Computed values

tetragonal HfO2, biaxially strained by -2% in the (110) plane by GW (G₀W₀@PBE) -> computed smallest direct gap 6.226 eV [expt.: unstrained HfO2 (monoclinic, P21/c): smallest direct gap 5.61 eV (powder, 300 K, diffuse reflectance)]
CaTaCo5Ni5 in Cmm2 by MACE-MPA-0 (machine-learned potential) -> volume 13.1 Å³/atom
NiPdSi2 in P21 by PBEsol -> lattice constant a 4.477 Å, lattice constant b 4.860 Å, lattice constant c 4.642 Å, density 7.281 g/cm³, mean distance to the nearest neighbour 2.399 Å, β of the conventional cell 92.44 °
B2 CoAl in Pm-3m, uniaxial strain ε = +1.5% along [001] by PW91 -> density of states within about 0.2 eV of the Fermi level 0.421 states/eV per atom
ordered InP0.5Sb0.5 in P-4m2 by LDA -> formation energy -0.12 eV/atom
simple cubic Ge in Pm-3m by LDA -> volume 19.0 Å³/atom [expt.: Ge (Fd-3m): volume 22.63 Å³/atom (diffraction)]
YAlO3 in P3m1 by LDA -> electron effective mass 0.38 m_e
HfZrSnSe6, atomically thin sheet, lattice fixed to that of HfZrTiSe6 by LDA -> computed band gap 0.00 eV
ordered InP0.75As0.25 in R-3m, biaxially strained by -2.4% in the (10-10) plane by MACE-MPA-0 (machine-learned potential) -> energy relative to the unstrained cell 9.629 meV/atom, mean in-plane stress, positive in tension -3.060 GPa
VNbSi4 in C2/m by PBEsol (remark: doubtful: the average over energy may be far from the value at the Fermi level itself, and can even change the other way) -> density of states within about 0.2 eV of the Fermi level 0.355 states/eV per atom
YNiBi in F-43m, lattice fixed to that of YPtBi by PBEsol -> shear modulus (Hill average) 35.10 GPa, Young's modulus (Hill average) 85.77 GPa, elastic constant C11 111.7 GPa, elastic constant C12 21.23 GPa, elastic constant C44 29.61 GPa, largest spin moment on one atom 0.000 μB
Pb3Se2Te in Immm, uniaxial strain ε = -0.8% along [010] by PET-OMat-S (machine-learned potential) -> energy relative to the unstrained cell 0.645 meV/atom, uniaxial stress, positive in tension -0.816 GPa
TaNbCN in P4/mmm by r2SCAN -> formation energy -0.89 eV/atom
Li3SbO4 in I4/mmm by SevenNet-0 (machine-learned potential) -> bulk modulus 77 GPa
PbSiC2 in P63mc by PET-MAD-S 1.6 (machine-learned potential) -> volume 14.2 Å³/atom
Ta3Mn8Al in P3m1 by PBE -> lattice constant a 4.760 Å, lattice constant c 7.858 Å
Ir3Ru2PtSi3 in Amm2 by PET-OMat-S (machine-learned potential) -> formation energy -0.36 eV/atom
Re4S3Se3Te2 in P3m1 by LDA -> magnetic moment 0.00 μB/atom
BiSbS2 in P3m1 by PBE+D3(BJ) -> formation energy -0.32 eV/atom
W by PBE -> density of states within about 0.2 eV of the Fermi level 0.459 states/eV per atom, mean Fermi velocity 8.078 10⁵ m/s, shear modulus (Hill average) 152.4 GPa, Young's modulus (Hill average) 392.1 GPa, elastic constant C11 524.5 GPa, elastic constant C12 197.3 GPa [expt.: shear modulus 160.6 GPa (bcc), Young's modulus 410 GPa (bcc), C11 523 GPa (bcc, single crystal, 298 K), C12 204.4 GPa (bcc, 298 K)]
Co2FeAl in P4/mmm by PBE -> lattice constant a 2.869 Å, lattice constant c 5.692 Å, density 7.115 g/cm³, mean distance to the nearest neighbour 2.465 Å
Zr2NCl in P-6m2 by r2SCAN (remark: doubtful: it includes the strain energy of another functional's geometry) -> formation energy -1.27 eV/atom
layered perovskite RbLaTa2O7, biaxially strained by +2% in the (110) plane by r2SCAN -> computed smallest direct gap 2.981 eV
La2YLuO6 in P3m1, -0.75% biaxial strain in the (0001) plane by PBE -> energy relative to the unstrained cell 1.399 meV/atom, mean in-plane stress, positive in tension -1.962 GPa
InBiPBr, atomically thin sheet, under an in-plane biaxial strain of +2% by PBE -> energy relative to the unstrained cell 4.697 meV/atom, mean in-plane stress, positive in tension 1.036 N/m
rock salt RbCl by HSE06 -> computed band gap 6.18 eV [expt.: band gap 8.3 eV]
ordered Mg0.75Cd0.25S in P-6m2 by PBE -> volume 23.1 Å³/atom
LiVS3 in R3c by PET-MAD-S 1.6 (machine-learned potential) (remark: without LO-TO splitting) -> highest zone-center phonon 454 cm-1
K3TaNb2O9 in Amm2, biaxially strained by +1.5% in the (100) plane by PBEsol -> volume 13.1 Å³/atom
PtCu in P3m1 by LDA -> density of states within about 0.2 eV of the Fermi level 0.531 states/eV per atom
Mg3ZnTe4 in Cmmm, -1.5% uniaxial strain along [001] by PBEsol -> volume 25.1 Å³/atom
ReMoO5 in Cc, biaxially strained by -2% in the (100) plane by MACE-MPA-0 (machine-learned potential) -> energy relative to the unstrained cell 7.520 meV/atom, mean in-plane stress, positive in tension -5.144 GPa